Task: estimate the r2SCAN result for Au2Ga2SiO4 in P-4, tetragonal.
Answer: V/N 14.4 A^3/atom

Task: estimate the r²SCAN+rVV10 result for orthorhombic BaCu2S2.
Answer: V/N 18.9 A^3/atom
Experiment gives BaCu2S2 (Pnma) a volume of 19.67 Å³/atom (diffraction).